Calculations on Bi2CN2O2 (P-3m1) with PBEsol yield a m_h* (harmonic average over directions) of 0.976 m₀ and a median energy of optical excitations of 5.216 eV. Calculations on K2PdS2 (Cmc2_1) with r2SCAN (remark: doubtful) yield a m_h* (harmonic average over directions) of 1.575 m₀. With PBEsol, we obtain for RbAlSbH (P6_3mc) an elastic stiffness coefficient c13 of 11.74 GPa, an elastic stiffness coefficient c33 of 40.34 GPa, an elastic stiffness coefficient c44 of 16.00 GPa, a Poisson's ratio (Hill) of 0.235, a longitudinal wave speed c_L in a polycrystal of 3.780 km s⁻¹ and a S-wave velocity of the polycrystalline material of 2.223 km s⁻¹. With LDA, we obtain for ZnAl2O4 spinel (+4.5% [001]/[110] shear strain) a calculated direct band gap of 3.788 eV. Calculations on La4Cd4SiGe3 (C2) with HSE12 yield a cell volume per atom of 25.7 Å³ per atom. With r2SCAN, we obtain for PbFe2F6 (P-31m) a cell volume per atom of 14.8 Å³ per atom. Calculations on PtNiGeSi (P4mm) with LDA yield an E_f of -0.40 eV per atom. Calculations on IrCuO4 (I4_1md) with PET-OMat-S (machine-learned potential) yield a bulk elastic modulus of 184 GPa. Calculations on CrSn2 (P6_222) (biaxial ε_∥ = -1.5%, (0001) plane) with PBEsol yield a unit-cell edge length a of 5.157 angstrom, a c-axis length of 7.477 angstrom, a ρ_calc of 8.372 g/cc, an avg. NN distance r_NN of 2.894 angstrom, a minimum first-shell distance around Sn of 2.894 angstrom and a first-shell Sn bond distance (max.) of 3.050 angstrom. In experiments on InSb (zincblende, F-43m), the formation enthalpy is -30.5 kJ/mol (300 K). With PBEsol, we obtain for wurtzite InSb (P63mc) an E_f of -0.07 eV per atom. Calculations on C16H22N2O4S (P1) (at 4 gigapascals) with optB88-vdW yield a calculated direct band gap of 1.231 eV. With PBEsol, we obtain for RbNa2Ag3P2 (R-3m) an E_f of -0.29 eV per atom. Calculations on Mn2FeCoNi2 (P3m1) (+3% [11-20]/[1-100] shear strain) with r2SCAN yield an avg. NN distance r_NN of 2.428 angstrom, a minimum first-shell distance around Co of 2.394 angstrom and a first-shell Co bond distance (max.) of 2.941 angstrom. Calculations on Nb3VO8 (Pmmm) with rSCAN yield a magnetization M of 0.27 μB per atom. With WC, we obtain for Sc4PAsBi2 (P2/m) (remark: doubtful: it includes the strain energy of another functional's geometry) an E_f of -1.09 eV per atom. Calculations on USnS (P4/nmm) with HSEsol yield a density of states within about 0.2 eV of the Fermi energy of 0.347 states/eV per atom, a spin polarization ratio near the Fermi energy of 38.39 % and a largest local magnetic moment (spin contribution) of 2.021 μ_B. Calculations on Cs5AuO2Te (P4/mmm) (-1.5% uniaxial strain along [001]) with SCAN+rVV10 yield a median energy of optical excitations of 6.006 eV. When VPt3 (I4/mmm) is measured, the formation enthalpy is -0.284 eV/atom (direct synthesis calorimetry at 1473 K). Calculations on VPt3 (P63/mmc) with r2SCAN yield an E_f of -0.50 eV per atom. Calculations on LaOsSbO6 (P312) with CHGNet 0.3.0 (machine-learned potential) yield a bulk elastic modulus of 93 GPa. With SCAN0, we obtain for Cu2CoI4 (Fmm2) a calculated E_g of 3.62 eV. With RPA@r2SCAN, we obtain for SrLiP (P63/mmc) (remark: doubtful: it includes the strain energy of another functional's geometry) an E_f of -1.15 eV per atom. With LDA+U, we obtain for BaFeSeO6 (C2) (up-up-down-down antiferromagnetic order) (remark: doubtful) a relative energy ΔE (FM start = 0) of 49.16 meV per Fe atom. Calculations on La2Ni3MnGe4 (P-4m2) with HSE06 yield a density of states within about 0.2 eV of the Fermi energy of 0.394 states/eV per atom and a largest local magnetic moment (spin contribution) of 4.233 μ_B. Calculations on Hf2TiW3C2 (P3m1) (biaxial ε_∥ = +0.75%, (0001) plane) with SCAN yield a density of states within about 0.2 eV of the Fermi energy of 0.904 states/eV per atom.